- BaMgC2O6 (space group R-3m), (11-20) surface, 7.6 Å film: DFT (PBE) E_vac − E_CBM 2.6 eV
- ScInSe3 (space group P3m1), 2D sheet, layer number N = 1: r2SCAN+D3(BJ) (remark: doubtful) E_vac − E_CBM 3.8 eV
- zinc-blende BSb (110) surface, slab thickness = 9.3 Å: DFT (PBEsol) E_vac − E_CBM 4.6 eV
- Al3NPAs (11-20) surface (space group P3m1), slab thickness = 3.7 Å: r2SCAN meta-GGA E_vac − E_CBM 3.7 eV
- ordered In0.25Ga0.75Se (space group Cm), 2D sheet, layer number N = 1: DFT-LDA (remark: doubtful) E_vac − E_CBM 4.4 eV
- rutile GeO2 (100) surface, slab thickness = 6.7 Å: WC E_vac − E_CBM 6.3 eV
- CaFI (11-20) surface (space group P6_3/mmc), slab thickness = 5.5 Å: DFT (PBE) E_vac − E_CBM 2.0 eV
- ordered InP0.4As0.6 (11-20) surface (space group R3m), slab thickness = 6.5 Å: rev-vdW-DF2 E_vac − E_CBM 4.6 eV
- ordered Mg0.5Zn0.5O (11-20) surface (space group P3m1), slab thickness = 6.5 Å: BLYP E_vac − E_CBM 3.2 eV
- Pb5SSe2Te2 (space group R3m), (11-20) surface, 8.8 Å film: r2SCAN meta-GGA E_vac − E_CBM 3.5 eV
- ordered PbSe0.8Te0.2 (11-20) surface (space group R-3m), slab thickness = 8.7 Å: r2SCAN meta-GGA E_vac − E_CBM 3.6 eV
- Ga3PAsSb (11-20) surface (space group P3m1), slab thickness = 4.1 Å: HSEsol E_vac − E_CBM 3.6 eV
- 4H-SiC (10-10) surface (space group P6_3mc), 5.4 Å thick hydrogen-passivated film: HSE06@PBE E_vac − E_CBM 1.5 eV
- InBi, (110) film, about 10 Å thick: DFT (PBE) E_vac − E_CBM 4.0 eV
- SnGeSb4Te8 (space group Cm), 2D sheet, layer number N = 1: PBE+D3 (remark: doubtful) E_vac − E_CBM 4.7 eV
- α-cristobalite-like CO2 (100) surface, slab thickness = 4.0 Å: DFT-LDA E_vac − E_CBM 3.6 eV
- Mo3S4Se2, Cl_S (site 3 of 4) in a sheet, 1 of 12 replaced: PBE0@PBE (remark: doubtful) E_vac − E_CBM 3.3 eV
- AgAuIn2O4 (11-20) surface (space group P-6m2), slab thickness = 4.9 Å: r2SCAN meta-GGA E_vac − E_CBM 4.4 eV
- BiSb3Se3Te3 (010) surface (space group Cm), slab thickness = 8.3 Å: HSEsol E_vac − E_CBM 4.0 eV
- ordered Sn0.5Ge0.5O2 (010) surface (space group Cmmm), slab thickness = 6.6 Å: DFT-LDA E_vac − E_CBM 6.7 eV
- wurtzite CdS (space group P63mc), (10-10) surface, 10.9 Å film: DFT (PBE) E_vac − E_CBM 4.5 eV [experiment: CdS (P63mc): electron affinity = 4.8 eV (single crystal, photoemission)]
- ordered Sc0.5In0.5N (10-10) surface (space group R-3m), slab thickness = 3.8 Å: DFT (PBE) E_vac − E_CBM 3.9 eV
- BiSb3S3Te3, neutral S vacancy (next to 1 Bi and 2 Sb) in a sheet, 20-atom cell: DFT (PBE) (remark: doubtful) E_vac − E_CBM 4.1 eV
- RbAgHfTe3 (space group P21/m), (010) surface, 12.5 Å film: DFT (PBEsol) E_vac − E_CBM 3.7 eV